crystal, symmetry, system, experimental value, functional, remark, result
Ti3Rh2Cu, P-3m1, -, -, MVS, -, electronic density of states near the Fermi level (within about 0.2 eV) 1.021 states/eV per atom
CuTaF6, C2/m, -, -, r²SCAN+rVV10, doubtful, average electron effective mass 4.65 m₀
NbCo3, Fm-3m, on the lattice of NbCu3, "unstrained NbCo3 (C15, Fd-3m): saturation moment per atom = 0.128 μB", r2SCAN, -, net magnetization 1.20 μB/atom
Sc3IrO6, "R-3, #148", -, -, PBEsol, doubtful, direction-averaged hole mass m_h (harmonic mean) 2.321 m₀
W2RuPt, P4/mmm, -, -, PET-OMat-S (machine-learned potential), without LO-TO splitting, ω_max(Γ) 206 1/cm
Sr2Bi2O2Se3, "C2/m, #12", "(001)-plane biaxial strain: +3%, cell clamped out of plane", -, r2SCAN, -, strain energy 12.90 meV/atom; mean in-plane stress σ_∥ (positive = tensile) 2.625 GPa
C16H4F6P2S2, P-1, -, -, HSE06+D3, -, calculated minimum vertical band gap 2.492 eV; direction-averaged hole mass m_h (harmonic mean) 2.624 m₀
Ge4SiC5, "R3m, #160", -, -, HSE06, doubtful: it includes the strain energy of another functional's geometry, E_f 0.85 eV per atom
C18H14O2S2, P-1, at 1 GPa, -, r²SCAN+D3(BJ), without LO-TO splitting, ω_max(Γ) 3213 1/cm
BaMnSb2O8, "C2/m, #12", at the lattice parameters of BaMnAs2O8, -, r2SCAN, -, net magnetization 0.25 μB/atom
Co6IrPt, "P4/mmm, #123", -, -, SevenNet-l3i5 (machine-learned potential), -, bulk modulus 217 GPa
Ti2Ga, "Cmcm, #63", [001]–[100] shear strain: +4.5%, -, r2SCAN, -, strain energy 9.953 meV/atom; shearing stress 4.241 GPa
Pb7SnS6Se2, "P2/m, #10", -, -, LDA, doubtful: the gap is so narrow that the bands may be crossed or inverted, calculated minimum vertical band gap 0.116 eV
PbCd3S3Se, "R3m, #160", -, -, PBEsol+D3(BJ), doubtful: it includes the strain energy of another functional's geometry, E_f -0.52 eV per atom
Cd2Zn2Se3Te, C2, -, -, Stillinger-Weber (force field), -, lowest optical phonon frequency at Γ (imaginary shown as negative) 97.73 1/cm
Ir4Ni5Pt, "Amm2, #38", -, -, PET-OMat-S (machine-learned potential), -, E_f 0.03 eV per atom
Cu6InSn, "P-6m2, #187", "(0001) biaxial strain, ε = +1.5%", -, PET-OMat-S (machine-learned potential), -, strain energy 3.326 meV/atom; mean in-plane stress σ_∥ (positive = tensile) 2.376 GPa
Bi2S3, "R-3m, #166", -, -, r2SCAN, "doubtful: the average over energy may be far from the value at the Fermi level itself, and can even change the other way", electronic density of states near the Fermi level (within about 0.2 eV) 0.172 states/eV per atom
pyrite-type PtP2, Pa-3, -, volume = 15.40 Å³/atom (diffraction), r2SCAN, -, mean atomic volume 15.6 A^3/atom
Ti5Ni3Pd3Al, "Imm2, #44", P = 6 GPa, -, PBEsol, -, electronic density of states near the Fermi level (within about 0.4 eV) 1.042 states/eV per atom
1T-NiTe2, P-3m1, -, -, vdW-DF3-opt2, -, electronic density of states near the Fermi level (within about 0.2 eV) 0.547 states/eV per atom; mean magnitude of the group velocity on the Fermi surface 5.731 10⁵ m/s
NiMoF6, "R-3, #148", -1.2% [0001] uniaxial strain, -, LDA+U, -, net magnetization 0.00 μB/atom
Hf4N2O5, "I4cm, #108", -, -, r2SCAN, without LO-TO splitting, ω_max(Γ) 786 1/cm
L12 VRh3, -, "(111) biaxial strain, ε = +0.8%", -, M06-SX, -, calculated band gap 0.00 eV
CdI2-type SiS2, -, -, "SiS2 (Ibam): formation enthalpy = -250 kJ/mol (298 K, thermochemical tables)", r²SCAN+D3(BJ), -, E_f -0.74 eV per atom
ZnWN2, P63mc, at 20 GPa, -, PBEsol+SOC, -, electronic density of states near the Fermi level (within about 0.2 eV) 0.023 states/eV per atom
CaMg2P2, I4/mmm, -, -, MACE-MPA-0 (machine-learned potential), -, C11 112.8 GPa; C12 17.04 GPa; C13 17.67 GPa; C33 79.07 GPa; C44 -24.53 GPa
C3H2F6O4S2, "P21, #4", P = 4 GPa, -, HSE06+D3, -, calculated band gap 7.14 eV
CdNiC2O6, R-3, -, -, BEEF-vdW, -, maximum local spin moment 1.611 μ_B
CrAs, "I41md, #109", -, -, WC, doubtful: it includes the strain energy of another functional's geometry, E_f 0.07 eV per atom
GeSi7C2, "Imm2, #44", at the lattice parameters of SnSi7C2, -, PBEsol, -, mean NN distance 2.131 Å; mean bond length between the Ge site and its 4 nearest neighbours 2.520 Å
Mg2Fe3Ga, R-3m, -, -, r2SCAN, -, net magnetization 1.21 μB/atom